Simulation summary

In experiments on Al4ZrC4 (P-3m1), a = 3.325, c = 21.972 Å (X-ray powder diffraction). We ran GGA-PBE on Al$_4$ZrC$_4$ [No. 164] and found that its lattice parameter a is 3.352 Å, its unit-cell parameter c is 22.09 Å, its ρ is 3.819 g/cm3 and its average distance from each atom to its closest neighbor is 2.050 Å. Measurements on HfO2 (phase not stated) at ambient pressure find a density of 10.2 g/cm³. We ran LDA on HfO$_2$ [No. 137] (P = 6 GPa) and found that its lattice parameter a is 3.503 Å, its unit-cell parameter c is 5.017 Å, its ρ is 11.36 g/cm3, its average distance from each atom to its closest neighbor is 2.050 Å, its shortest center-to-vertex distance in the O coordination polyhedron is 2.050 Å and its maximum distance from O to its first-shell neighbors is 2.508 Å.